Crystal & Symmetry & System & Theory & Result & expt. \\
\hline
Sr8Ca7CrO16 & P-1 & - & r2SCAN0 & calculated band gap 3.99 eV & - \\
Ti24N31 & C2/m & - & DFT (r2SCAN) & flatness of the equilibrium shape 1.07; share of the equilibrium shape on its main form of face 26 %; formation energy of a 5 nm particle -1.523 eV per atom & - \\
tantalum disulphide (TaS2) & Ama2 & - & r2SCAN+rVV10 & volume 20.4 Å³ per atom & TaS2 (Fmm2): volume = 35.06 Å³/atom (diffraction) \\
potassium metaniobate (KNbO3) & Pm-3m & (210) face & DFT (r2SCAN) & surface energy 1.03 J/m² & - \\
aluminium monotelluride (AlTe) & C2/m & Sb atom occupying a Te lattice site (Sb_Te) & the study of a defect (r2SCAN+rVV10, against HSE06's band edges) & defect's formation energy in mid-gap, under the growth that favours it 0.70 eV & - \\
Cu3HfO4 & C2/m & - & DFT (r2SCAN) & energy of formation -1.71 eV per atom & - \\
MgAl2Si10O24 & P1 & - & DFT (r2SCAN) & bulk modulus 48 GPa & - \\
dipotassium trithionate (K2S3O6) & Pnma & P atom occupying a S lattice site (P_S) & r2SCAN, against HSE06's band edges & defect's deepest level, from the nearer band edge 1.98 eV; defect's acceptor level, above the valence-band top 1.98 eV; defect's classical barrier to capture 0.61 eV; peak energy of the acceptor's emission 1.78 eV & - \\